In experiments on WSSe (P3m1), the optical gap is 1.9 eV (film, 1 layer, 0 K, photoluminescence). Calculations on a Cl-on-S substitution (site 4 of 4) in WSSe [Pm] (x_Cl = 25%) with r2SCAN+rVV10 yield a calculated max. energy gap near E_F of 0.358 eV and a calculated E_gap (HOMO-LUMO) of 0.000 eV.
With PW91, we obtain for SrCaBr4 [R-3m] a calculated max. energy gap near E_F of 4.019 eV and a calculated E_gap (HOMO-LUMO) of 4.019 eV.
With hybrid DFT (HSE06), we obtain for a neutral Mg monovacancy in KMgP [P4/nmm] (24-atom simulation cell) (remark: doubtful: the moment doesn't fit the electron count, so bands are partly filled on this k-mesh) a calculated max. energy gap near E_F of 1.557 eV, a calculated E_gap (HOMO-LUMO) of 0.000 eV, a total magnetic moment per cell of 1.751 μ_B and a largest local magnetic moment (spin contribution) of 0.259 μ_B.
Calculations on Ge4STe3 [Pm] with DFT-PBE yield a calculated max. energy gap near E_F of 0.469 eV and a calculated E_gap (HOMO-LUMO) of 0.469 eV.
Calculations on a neutral Cd vacancy in AgCd2CCl [Pm] (30-atom cell) with HSE06@PBE (remark: doubtful) yield a calculated max. energy gap near E_F of 0.873 eV.
Calculations on B2NP [P3m1] with PBE0 yield a calculated max. energy gap near E_F of 1.928 eV and a calculated E_gap (HOMO-LUMO) of 1.928 eV.
With hybrid DFT (HSE06), we obtain for a neutral Ge antisite on the P site in a sheet of MnP2GeSe6 (30-atom simulation cell) a calculated max. energy gap near E_F of 1.380 eV, a calculated E_gap (HOMO-LUMO) of 0.404 eV, a total magnetic moment per cell of 14 μ_B and a largest local magnetic moment (spin contribution) of 4.306 μ_B.
With HSE06@PBE, we obtain for a neutral As antisite on the Ga site in CuAu-I GaAlAs2 (64-atom simulation cell) a calculated max. energy gap near E_F of 0.820 eV and a calculated E_gap (HOMO-LUMO) of 0.820 eV.
In experiments on Si3N4 (amorphous), the band gap is 5.0 eV (298 K). Calculations on β-Si3N4 with PBE0 yield a calculated max. energy gap near E_F of 6.521 eV and a calculated E_gap (HOMO-LUMO) of 6.521 eV.
Calculations on Zn2SSe [R3m] with HSE06@PBE yield a calculated max. energy gap near E_F of 2.581 eV and a calculated E_gap (HOMO-LUMO) of 2.581 eV.
Calculations on a Si-on-Ga substitution (site 2 of 3) in Ga3AlP4 [P3m1] (x_Si = 8.33%) with PW91 yield a calculated max. energy gap near E_F of 1.057 eV and a calculated E_gap (HOMO-LUMO) of 0.000 eV.
With hybrid DFT (HSE06), we obtain for a neutral Zn monovacancy (site 5 of 5) in Mg3Zn5S8 [Pm] (32-atom simulation cell) a calculated max. energy gap near E_F of 2.588 eV, a calculated E_gap (HOMO-LUMO) of 0.332 eV, a total magnetic moment per cell of 2 μ_B and a largest local magnetic moment (spin contribution) of 0.359 μ_B.
With DFT-PBE, we obtain for Sn2S3Se [Imm2] a calculated max. energy gap near E_F of 0.701 eV and a calculated E_gap (HOMO-LUMO) of 0.701 eV.
Calculations on Ta substituting for W (site 3 of 3) in W3MoO12 [P4] (1 in 6) with RPBE yield a calculated max. energy gap near E_F of 0.232 eV and a calculated E_gap (HOMO-LUMO) of 0.000 eV.
With DFT-PBEsol, we obtain for a C-on-As substitution (site 3 of 5) in Al8P3As5 [Cm] (substitution level 1/10) a calculated max. energy gap near E_F of 1.092 eV and a calculated E_gap (HOMO-LUMO) of 0.000 eV.
Calculations on a neutral O interstitial in K2PtC2 [P-3m1] (30-atom simulation cell) with DFT (r2SCAN) yield a calculated max. energy gap near E_F of 0.636 eV and a calculated E_gap (HOMO-LUMO) of 0.636 eV.
Experiment gives Ga2PAs (alloy, F-43m) a band gap of 2.0 eV (300 K). With PW91, we obtain for CuAu-ordered Ga2PAs [P-4m2] a calculated max. energy gap near E_F of 1.234 eV and a calculated E_gap (HOMO-LUMO) of 1.234 eV.
With hybrid DFT (HSE06), we obtain for Ge2Si3C5 [P3m1] a calculated max. energy gap near E_F of 2.693 eV and a calculated E_gap (HOMO-LUMO) of 2.693 eV.
Calculations on a neutral P monovacancy (site 3 of 5) in Ga3Al3P5As [P3m1] (36-atom simulation cell) with DFT-PBEsol (remark: doubtful: the moment doesn't fit the electron count, so bands are partly filled on this k-mesh) yield a calculated max. energy gap near E_F of 0.608 eV and a calculated E_gap (HOMO-LUMO) of 0.000 eV.
Measurements on CsCdBr3 (P63/mmc) find an optical gap of 4.1 eV (experimental value quoted from earlier work). Calculations on CsCdBr3 [P63/mmc] with hybrid DFT (HSE06) yield a calculated max. energy gap near E_F of 3.933 eV and a calculated E_gap (HOMO-LUMO) of 3.933 eV.
Calculations on ScInN2 [P2/m] with r2SCAN0 yield a calculated max. energy gap near E_F of 3.758 eV and a calculated E_gap (HOMO-LUMO) of 3.758 eV.
With hybrid DFT (HSE06), we obtain for a neutral Te antisite on the S site in Cd2STe [R3m] (28-atom simulation cell) a calculated max. energy gap near E_F of 1.185 eV and a calculated E_gap (HOMO-LUMO) of 1.185 eV.
In experiments on Ta2O5 (phase not stated), the band gap is 3.9 eV. Calculations on Ta2O5 [Cmmm] with DFT-PBEsol yield a calculated max. energy gap near E_F of 2.103 eV and a calculated E_gap (HOMO-LUMO) of 2.103 eV.
Calculations on MgCd2Se3 [P3m1] with hybrid DFT (HSE06) yield a calculated max. energy gap near E_F of 1.897 eV and a calculated E_gap (HOMO-LUMO) of 1.897 eV.
Calculations on Ge with DFT (LDA) yield a calculated max. energy gap near E_F of 0.294 eV and a calculated E_gap (HOMO-LUMO) of 0.294 eV.
Calculations on In2GaAlO6 [R3] with HSE06@PBE yield a calculated max. energy gap near E_F of 3.538 eV and a calculated E_gap (HOMO-LUMO) of 3.538 eV.
As measured, CuGaO2 (Pna21) has an optical gap of 1.47 eV (at an unstated temperature, by diffuse reflectance, on a powder). With hybrid DFT (HSE06), we obtain for a neutral O vacancy (site 2 of 2) in CuGaO2 [Pna21] (32-atom cell) a calculated max. energy gap near E_F of 1.779 eV and a calculated E_gap (HOMO-LUMO) of 1.779 eV.
Calculations on a neutral N interstitial in GeSi2N4 [Cc] (28-atom cell) with PBE+D3(BJ) yield a calculated max. energy gap near E_F of 1.109 eV and a calculated E_gap (HOMO-LUMO) of 0.657 eV.
With hybrid DFT (HSE06), we obtain for Ge2Si [Imma] a calculated max. energy gap near E_F of 0.985 eV and a calculated E_gap (HOMO-LUMO) of 0.985 eV.
Calculations on a neutral O monovacancy (site 1 of 8) in Hf2TiVO8 [Pm] (24-atom simulation cell) with DFT-PBEsol yield a calculated max. energy gap near E_F of 2.582 eV and a calculated E_gap (HOMO-LUMO) of 0.127 eV.
With RPBE+D3, we obtain for P substituting for Se (next to 1 Bi and 2 Sb) in a sheet of BiSbSe2Te (1 in 8) a calculated max. energy gap near E_F of 0.917 eV and a calculated E_gap (HOMO-LUMO) of 0.000 eV.
With DFT-PBEsol, we obtain for a Sn-on-In substitution in In2Al3As5 [Cm] (substitution level 1/6) a calculated max. energy gap near E_F of 0.507 eV and a calculated E_gap (HOMO-LUMO) of 0.000 eV.